{"compound": "In2Al4As5P", "space_group": "P3m1", "system": "on the lattice of Ga2Al4As5P", "method": "HSE06", "theoretical direct band gap [eV]": 1.998}
{"compound": "monoclinic ordered SnSe0.5Te0.5", "space_group": "No. 8", "system": "+1% [100] uniaxial strain, lateral dimensions fixed", "method": "B3LYP", "theoretical direct band gap [eV]": 1.606}
{"compound": "orthorhombic ordered In0.6Al0.4P0.6Sb0.4", "space_group": "No. 44", "system": "at the lattice parameters of In3Al2As3Sb2", "method": "HSE06", "theoretical direct band gap [eV]": 0.805, "median optical excitation energy [eV]": 4.159}
{"compound": "tetragonal Cu2ZnO4", "space_group": "No. 88", "system": "(001)-plane biaxial strain: +2.4%", "method": "HSE06", "theoretical direct band gap [eV]": 1.766}
{"compound": "Y2AlInN4", "space_group": "Cmmm", "method": "HSE06", "theoretical direct band gap [eV]": 1.566}
{"compound": "ZrTiS4", "space_group": "C2/m", "method": "r2SCAN", "theoretical direct band gap [eV]": 1.133}
{"compound": "tetragonal RbMnSb", "space_group": "No. 129", "method": "LDA", "theoretical direct band gap [eV]": 0.403}
{"compound": "orthorhombic ordered Mg0.25Cd0.75Se0.75Te0.25", "space_group": "No. 25", "system": "at the lattice parameters of MgPb3Se3Te", "method": "SCAN", "remark": "doubtful: the gap is so narrow that the bands may be crossed or inverted", "theoretical direct band gap [eV]": 0.162}
{"compound": "Rb2InGaAs2O", "space_group": "Cm", "system": "at 1 GPa", "method": "HSE06", "theoretical direct band gap [eV]": 1.753}
{"compound": "orthorhombic ordered Hg0.75Zn0.25S0.5Se0.5", "space_group": "No. 35", "system": "uniaxial strain ∥ [100]: -3%", "method": "mBEEF", "remark": "doubtful: the gap is so narrow that the bands may be crossed or inverted", "theoretical direct band gap [eV]": 0.077}
{"compound": "BeZnHg3Te5", "space_group": "Pm", "system": "-3% biaxial strain in the (001) plane", "method": "evGW0@r²SCAN", "theoretical direct band gap [eV]": 0.718}
{"compound": "HP1-SiS2", "space_group": "P21/c", "method": "GW (G0W0@r²SCAN)", "theoretical direct band gap [eV]": 5.263}
{"compound": "monoclinic C22H17N", "space_group": "No. 5", "system": "4 GPa", "method": "r²SCAN+D3(BJ)", "theoretical direct band gap [eV]": 2.819}
{"compound": "orthorhombic Li5NI2", "space_group": "No. 71", "method": "LAK", "theoretical direct band gap [eV]": 3.056}
{"compound": "orthorhombic C2H6Cl5TaTe", "space_group": "No. 36", "system": "[010]–[001] shear strain: +1.8%", "method": "HSE06+D3", "theoretical direct band gap [eV]": 2.806, "E_strained − E_unstrained [meV atom⁻¹]": 0.064, "shearing stress (τ) [GPa]": 0.088}
{"compound": "orthorhombic SiCl2F3I", "space_group": "No. 64", "method": "HSE06+D3", "remark": "doubtful: it relaxed to a cell whose proportions differ from the given one's by over 8%", "theoretical direct band gap [eV]": 3.987, "directional harmonic mean hole mass ⟨1/mh*⟩⁻¹ [mₑ]": 1.544}
{"compound": "tetragonal CsPdC2N2Br", "space_group": "No. 139", "method": "LDA", "remark": "doubtful: it relaxed to a cell whose proportions differ from the given one's by over 8%", "theoretical direct band gap [eV]": 0.649}
{"compound": "BTe", "space_group": "Fmm2", "method": "HSEsol", "theoretical direct band gap [eV]": 3.096, "median optical excitation energy [eV]": 5.526}
{"compound": "triclinic GaB4As3PSb", "space_group": "No. 1", "system": "(100)-plane biaxial strain: +2%", "method": "HSE06", "theoretical direct band gap [eV]": 2.422}
{"compound": "tetragonal Rb4WO5", "space_group": "No. 79", "system": "at the lattice parameters of Cs4WO5", "method": "HSE06", "theoretical direct band gap [eV]": 3.449}
{"compound": "trigonal MgZn2O3", "space_group": "No. 156", "method": "HISS", "theoretical direct band gap [eV]": 3.863, "observed": "MgZn2O3 (alloy, P63mc): band gap 3.99 eV (film, optical transmission)"}
{"compound": "rhombohedral ordered LiMg0.5Cd0.5N", "space_group": "No. 160", "method": "PBEsol+SOC", "theoretical direct band gap [eV]": 0.485}
{"compound": "tetragonal CClAs", "space_group": "No. 107", "system": "1.5 GPa", "method": "r²SCANh", "theoretical direct band gap [eV]": 3.512}
{"compound": "trigonal Rb2KNb3O9", "space_group": "No. 156", "method": "revPBE0", "theoretical direct band gap [eV]": 5.068, "median optical excitation energy [eV]": 9.893}